compound & space group & case & experiment & functional & remark & result \\
\hline
intermetallic FeCo$_3$ & P4/mmm & (100) plane strained biaxially by +1% & - & MEAM (force field) & - & volume 11 Å³ per atom \\
GaPb3 & P63/mmc & +2% biaxial strain in the (0001) plane & - & SCAN & doubtful & energy relative to the unstrained cell 5.739 meV/atom \\
TiO$_2$(B) & - & - & TiO2 (phase not stated): formation enthalpy -938.7 kJ/mol (298 K) & PBE & - & energy of formation -3.1 eV per atom \\
Pb$_2$CO$_3$Br$_2$ & P4/mbm & at 7.5 GPa & - & WC & - & hole mass (harmonic mean over directions) 0.661 m_e \\
Ag2NiGeO4 & Pmm2 & -1% biaxial strain in the (001) plane & - & vdW-DF2 & - & net moment 0.1 μB per atom \\
ZrSnTe4 & - & sheet & - & HSEsol & - & theoretical band gap 0.0 eV \\
PbTiO$_2$S & Amm2 & at 12 GPa & - & PBE & - & theoretical band gap 0.6 eV \\
B2 LaHg & - & - & - & r2SCAN & - & density of states within about 0.2 eV of the Fermi level 1.341 states/eV per atom; mean Fermi velocity 3.260 10⁵ m/s \\
intermetallic Co$_2$PtNi$_9$ & P4/mmm & - & - & PBE & - & net moment 0.8 μB per atom \\
HfZr$_4$N$_5$ (hafnium zirconium nitride) & C2/m & - & - & MACE-MPA-0 (machine-learned potential) & - & energy of formation -1.8 eV per atom \\
La$_2$AgCuGe$_4$ (lanthanum silver copper germanide) & P-4m2 & - & - & MACE-MPA-0 (machine-learned potential) & - & volume 23 Å³ per atom \\
AlGaSb$_2$ (aluminum gallium antimonide) & P-4m2 & - & - & LDA & without LO-TO splitting & top optical phonon 334 cm⁻¹ \\
CSi$_2$ & C2/m & - & - & r2SCAN & - & density 3.229 g/cm³; mean distance to the nearest neighbour 1.914 Å; lattice constant a 14.95 Å; lattice constant b 2.573 Å; lattice constant c 7.315 Å; β of the conventional cell 94.22 ° \\
Zn$_6$S$_5$Se & P3m1 & (0001) plane strained biaxially by +1.5% & - & HSE06@PBE & - & theoretical smallest direct gap 2.720 eV \\
intermetallic Fe$_2$Co$_3$Pd$_3$ & R-3m & with the lattice vectors of Fe$_2$Co$_3$Ni$_3$ & - & PBEsol & - & mean distance to the nearest neighbour 2.306 Å; mean distance from the Pd site to its 14 nearest neighbours 2.565 Å \\
PdCr$_2$RuP$_4$ (palladium chromium ruthenium phosphide) & P-3m1 & (0001) plane strained biaxially by -2.4% & - & PBE & - & volume 14 Å³ per atom \\
YN (yttrium nitride) & Fm-3m & with the lattice vectors of InN & unstrained YN (Fm-3m): band gap 1.5 eV & SCAN & - & theoretical band gap 0.3 eV \\
SiGeN2O & P21 & - & - & PBEsol & - & mean electron mass 0.42 electron masses \\
L12 Ni$_3$Ga & - & - & - & PBE & - & lowest optical phonon at the zone centre (negative if imaginary) 170.4 cm⁻¹ \\
intermetallic Fe$_7$Co & Im-3m & (001) plane strained biaxially by +2.4% & - & PBEsol & - & density of states within about 0.2 eV of the Fermi level 0.826 states/eV per atom; spin polarisation near the Fermi level 27.44 %; largest spin moment on one atom 2.394 μB; mean in-plane stress, positive in tension 7.294 GPa \\
V$_2$O$_5$ (vanadium oxide) & C2/m & - & volume 12.42 Å³/atom (diffraction) & LDA & - & volume 11 Å³ per atom \\
Bi$_3$AlO$_6$ (bismuth aluminum oxide) & R3 & (0001) plane strained biaxially by +1.5% & - & PBE & - & lattice constant a 5.913 Å; lattice constant c 14.68 Å; density 8.405 g/cm³; mean distance to the nearest neighbour 2.084 Å; shortest distance from O to its first shell of neighbours 1.952 Å; longest distance from O to its first shell of neighbours 2.028 Å \\
wurtzite MgSe & P6$_3$mc & - & MgSe (zinc blende, F-43m): band gap 4.05 eV (300 K) & HSE06@PBE & - & theoretical band gap 3.6 eV \\
Mg$_2$CdZnO$_4$ (magnesium cadmium zinc oxide) & Cm & - & - & HSE06 & doubtful: it includes the strain energy of another functional's geometry & energy relative to the P4/mmm order -35.94 meV/atom \\